Simulation summary

crystal	symmetry	functional	volume per atom [Å³ per atom]	lab value
HfNbWC3	P3m1	MACE-MPA-0 (machine-learned potential)	11.3	-
MgO	F-43m	WC	12.2	MgO (Fm-3m): volume 9.34 Å³/atom (300 K, diffraction)
Zn3Bi2S2Cl8	C2/m	MACE-MPA-0+D3(BJ) (machine-learned potential)	23.7	-
AlB5P6	P-62m	PBE+D3(BJ)	16.4	-